Q: What does MACE-MPA-0 (machine-learned potential) give for Sc2FeRuIn2 in Amm2 (+3.6% uniaxial strain along [100], other dimensions held) (remark: without LO-TO splitting)?
A: The top zone-centre optical mode is 225 1/cm.

Task: estimate the PBEsol result for ordered BaZr0.5Ti0.5O3 in Fm-3m, #225 (remark: without LO-TO splitting).
Answer: top zone-centre optical mode 780 1/cm

Task: estimate the PET-OMat-S (machine-learned potential) result for Heusler Co2MnGa in Fm-3m (+1% biaxial strain in the (111) plane) (remark: without LO-TO splitting).
Answer: top zone-centre optical mode 261 1/cm
Measurements on Co2MnGa (Fm-3m) find a highest zone-centre phonon of 260 cm⁻¹ (film, room-temperature infrared reflectance and transmittance).

Task: estimate the BEEF-vdW result for barium disilicide in P6/mmm, #191 ([11-20] axis strained uniaxially by -0.5%) (remark: without LO-TO splitting).
Answer: top zone-centre optical mode 401 1/cm
As measured, BaSi2 (orthorhombic, Pnma) has a highest zone-centre phonon of 486 cm⁻¹ (film, Raman microscopy).

Q: What does PET-MAD-S 1.6 (machine-learned potential) give for In3Ga3P4Sb2 in P3m1, #156 (using the In3Ga3As4Sb2 cell parameters) (remark: without LO-TO splitting)?
A: The top zone-centre optical mode is 333 1/cm.

Q: What does HSE06 give for barium iron rhodium phosphide (BaFeRhP2) in I-4m2, #119 ([001] axis strained uniaxially by +0.5%) (remark: without LO-TO splitting)?
A: The top zone-centre optical mode is 413 1/cm.

Q: What does PBEsol give for cadmium germanium nitride in I-42d, #122 (remark: without LO-TO splitting)?
A: The top zone-centre optical mode is 759 1/cm.

Q: What does LDA give for hexagonal mercuric oxide (uniaxial strain ∥ [0001]: +2.4%, transverse dimensions constant) (remark: without LO-TO splitting)?
A: The top zone-centre optical mode is 577 1/cm.

Task: estimate the SevenNet-0 (machine-learned potential) result for TaMoRu3Co3 intermetallic in P4mm, #99 (remark: without LO-TO splitting).
Answer: top zone-centre optical mode 226 1/cm

Task: estimate the r²SCAN result for cadmium tin chloride (CdSnCl6) in R-3, #148 (remark: without LO-TO splitting).
Answer: top zone-centre optical mode 313 1/cm

Q: What does HSE06 give for β1-Cu3Al (+2% biaxial strain parallel to (111), zero out-of-plane strain) (remark: without LO-TO splitting)?
A: The top zone-centre optical mode is 275 1/cm.

Task: estimate the PBEsol result for TiMnNiAl in F-43m (remark: without LO-TO splitting).
Answer: top zone-centre optical mode 345 1/cm

Q: What does r²SCAN give for cadmium mercury telluride (Cd2Hg5Te7) in R3m, #160 (remark: without LO-TO splitting)?
A: The top zone-centre optical mode is 149 1/cm.

Task: estimate the PET-MAD-S 1.6 (machine-learned potential) result for ordered Cd0.4Mg0.6S0.4Te0.6 in R3m, #160 (+1% equibiaxial strain in (0001)) (remark: without LO-TO splitting).
Answer: top zone-centre optical mode 312 1/cm

Task: estimate the PBEsol result for molybdenum cobalt phosphide (MoCoP) in P-62m, #189 (remark: without LO-TO splitting).
Answer: top zone-centre optical mode 433 1/cm

Q: What does r²SCAN give for Sr6CuN in C2/m (remark: without LO-TO splitting)?
A: The top zone-centre optical mode is 271 1/cm.

Q: What does HSE06 give for yttrium ruthenium germanide (YRuGe3) in I4mm, #107 (remark: without LO-TO splitting)?
A: The top zone-centre optical mode is 309 1/cm.

Task: estimate the HSE06+D3(BJ) result for BaBi2O4 in C2/m (at 1.5 GPa) (remark: without LO-TO splitting).
Answer: top zone-centre optical mode 687 1/cm

Task: estimate the r²SCAN+D3(BJ)-ATM result for francium scandium oxide (FrScO2) in P6_3/mmc, #194 (remark: without LO-TO splitting).
Answer: top zone-centre optical mode 555 1/cm

Q: What does PET-OMat-S (machine-learned potential) give for ordered AlTlS0.5Se1.5 in P3m1, #156 (-3% biaxial strain parallel to (0001), zero out-of-plane strain) (remark: without LO-TO splitting)?
A: The top zone-centre optical mode is 395 1/cm.

Task: estimate the GAM result for Rb3HCl2 in P-3m1, #164 (remark: without LO-TO splitting).
Answer: top zone-centre optical mode 580 1/cm

Q: What does r²SCAN+D3(BJ) give for 1T-vanadium ditelluride (remark: without LO-TO splitting)?
A: The top zone-centre optical mode is 264 1/cm.

Q: What does PET-OMat-S (machine-learned potential) give for Li2CdSiSe4 in I-4, #82 (remark: without LO-TO splitting)?
A: The top zone-centre optical mode is 396 1/cm.

Q: What does r²SCAN give for spinel nickel germanate (remark: without LO-TO splitting)?
A: The top zone-centre optical mode is 740 1/cm.